Simulation summary

- C2 Mg1 O6 Pb1 [R3̄, #148]: DFT (r2SCAN) density 5.02 g cm⁻³, energy relative to competing phases -2 meV/atom, cohesive energy Ec 5.53 eV per atom
- H1 Te2 Y2 [P6̄m2, #187]: DFT (LDA) net magnetization 0.00 Bohr magnetons per atom
- Be1 C2 Sc2 [I4/mmm, #139]: r2SCAN+rVV10 density 3.23 g cm⁻³, energy relative to competing phases 81 meV/atom, cohesive energy Ec 6.06 eV per atom, total density of states (TDOS) at EF 0.31 per eV per atom
- Se3 Ti1 [Pmmn, #59], temperature: 600, doping: 21: scattering in proportion to the density of states in r2SCAN with spin-orbit coupling Seebeck coefficient α with DOS-proportional scattering at an n-type doping level of 10²¹ cm⁻³ and 600 K -82 uV/K, Seebeck coefficient at 600 K and a hole concentration of 10²¹ cm⁻³ with a scattering rate proportional to the density of states 52 uV/K
- In1 Te1 [P6₃/mmc, #194]: r2SCAN+rVV10 formation energy -0.44 eV per atom [experiment: In1 Te1 (I4/mcm): formation enthalpy = -71.2 kJ/mol (298.15 K, direct synthesis in a calorimetric bomb)]
- K2BaBr4 [I-42d]: r2SCAN+rVV10 net magnetization 0.00 Bohr magnetons per atom
- Al1 Cu1 Zr1 [Imma, #74]: DFT (r2SCAN) net magnetization 0.35 Bohr magnetons per atom
- Rh1 S1 Sb1 [P2₁3, #198]: hybrid DFT (HSE06) calculated E_gap 1.51 eV
- spinel CdAl₂O₄ [Fd3̄m, #227]: DFT (r2SCAN) largest principal effective mass of holes 1.54 mₑ, vertical energy spacing from the valence band edge to the next band below 0.07 eV, closest approach in energy of the next band to the lowest conduction band in the vicinity of the CBM 4.01 eV, smallest energy separation to the next band among states near the valence band maximum 0.00 eV
- Ca2ZnBr6 [Cm]: r2SCAN+rVV10 formation energy -1.81 eV per atom
- S2 Sn2 Ta1 [R3m, #160]: vdW-DF-cx net magnetization 0.00 Bohr magnetons per atom
- Li3 N1 O3 W1 [Pc, #7]: hybrid DFT (HSE06) calculated smallest direct band-gap energy Eg,dir 4.21 eV, calculated band gap including spin-orbit coupling 4.02 eV
- LaCd2SbO6 [Pc]: DFT (r2SCAN) net magnetization 0.00 Bohr magnetons per atom
- S2 Ti1 [P3̄m1, #164], gap: HSE06, wavelength: 589, thickness: 500: r2SCAN with independent particles and HSE06's gap polarization anisotropy of the absorption onset 0.94 eV, α at λ = 589 nm 14.04 per μm, maximum theoretical power conversion efficiency (PCE) of a solar absorber layer 500 nm thick 20.2 %, high-frequency dielectric constant ε∞ in the independent-particle approximation 6.76
- Mg3 N3 O1 Ta1 [Cm, #8]: r2SCAN+rVV10 density 6.43 g cm⁻³, energy relative to competing phases 49 meV/atom, cohesive energy Ec 5.62 eV per atom
- Bi6 Mo1 O12 [R3̄, #148], temperature: 300: Boltzmann equation in r2SCAN average κL at 300 K (BTE, r2SCAN) 1.23 W/m-K